DFT results

Ga3AlN4 (Cm), (010) surface, 4.8 Å film | GGA-PBE | surface energy: 1.86 J/m²
TiMoS$_2$Se$_2$ (P3m1, #156), Se$_{S}^{0}$ (next to 3 Mo), cell size N$_{atoms}$ = 24 | LDA | density of states within about 0.4 eV of the Fermi level: 0.319 states/eV per atom
indium monosulfide (C2/m, #12), two-dimensional structure, 1-layer | PBE+D3(BJ) | cleavage energy: 0.50 J/m²
elpasolite Rb$_2$NaCoF$_6$(110) surface, 6.1 Å slab | SevenNet-l3i5 (machine-learned potential) | surface energy: 0.44 J/m²
Pt4S3Se5 (P3m1), Cl substituting for S (site 1 of 3), 1 in 9 | r2SCAN+D3(BJ) | lattice constant a: 3.671 Å | lattice constant c: 20.72 Å | mean distance from the doped site to its 3 nearest neighbours: 2.574 Å | change in volume per atom: 0.291 %
lead(II) fluoride (R$\bar{3}$m, #166), O$_{F}$, -3% biaxial strain in the (111) plane, 1/16 doping | SevenNet-0 (machine-learned potential) | substitution energy: 2.69 eV
Pt2Pd3 (Immm), (001) surface, 20.9 Å film | GGA-PBE | density of states within about 0.2 eV of the Fermi level: 2.071 states/eV per atom
4H-gold | rSCAN | calculated band gap: 0.00 eV; vs lab value: Au (Fm-3m): band gap = 0 eV (a metal, no gap)
TaW$_2$MoN$_4$ (P3m1, #156), V$_{N}^{0}$ (next to 3 Mo and 1 W), cell size N$_{atoms}$ = 32 | GGA-PBEsol | mean outward shift of the defect site's first shell of neighbours: -0.103 Å | largest shift of a host atom: 0.134 Å
SnSSe (Imma), (110) surface, 10.6 Å film | r²SCAN | mean distance to the nearest neighbour: 2.571 Å | distance between the film's outermost nuclei: 8.796 Å | shortest distance between two atoms: 2.479 Å
cubic indium nitride(110) surface, 14.1 Å slab | vdW-DF-cx | electron affinity: 5.01 eV; vs lab value: InN (P63mc): electron affinity = 5.8 eV (approximate value)
PdNiGeSi (P2$_1$/m, #11), Ge$_{Pd}^{0}$, cell size N$_{atoms}$ = 32 | r²SCAN | density of states within about 0.4 eV of the Fermi level: 0.347 states/eV per atom